Simulation summary

beta-BaZn2As2 (I4/mmm) / DFT-HSE06 / theoretical band gap 0.28 eV [measured: band gap 0.23 eV (tetragonal ThCr2Si2-type (beta), ceramic, four-probe dc conductivity)]
Li2TeF6 (P-31m) / DFT-HSE06 / theoretical band gap 5.46 eV
monoclinic Cu2CdSiTe2S2 (C2, No. 5) / DFT-HSE06 / theoretical band gap 1.66 eV
triclinic CaCu7Mn4AlGe3Se16 (P1, No. 1) / DFT-HSE06 / theoretical band gap 1.43 eV
tetragonal Mg3ZnSe4 (I-42m, No. 121) / G0W0 with spin-orbit coupling / theoretical band gap 4.00 eV
monoclinic KSc5Hf2Se12 (C2/m, No. 12) / r2SCAN+rVV10 / theoretical band gap 1.11 eV
rhombohedral WMoO6 (R3, No. 146) / DFT-r2SCAN / theoretical band gap 2.65 eV
rhombohedral HgTiTeO6 (R3, No. 146) / DFT-HSE06 / theoretical band gap 3.11 eV
Ba23HgSb8(BO3)8 (P3m1) / HSEsol / theoretical band gap 0.62 eV
triclinic Ra(NO3)2 (P-1, No. 2) / DFT-HSE06 / theoretical band gap 5.00 eV
monoclinic Ba2As2O7 (C2/c, No. 15) / DD-r2SCANH with spin-orbit coupling / theoretical band gap 7.61 eV
triclinic Hg10GeTcSe4S8 (P1, No. 1) / DFT-HSE06 / theoretical band gap 0.61 eV
BaNd2PdO5 (P4/mbm) / GW (G0W0 from r2SCAN) (remark: 4f levels left out) / theoretical band gap 4.23 eV
triclinic Mg11InSe8S4 (P1, No. 1), no spin / HSEsol / theoretical band gap 1.45 eV
rhombohedral Sc2Mo3O12 (R-3c, No. 167) / DFT-r2SCAN / theoretical band gap 4.01 eV
orthorhombic NaSrSmO3 (Imm2, No. 44) / DFT-r2SCAN (remark: 4f levels left out) / theoretical band gap 4.01 eV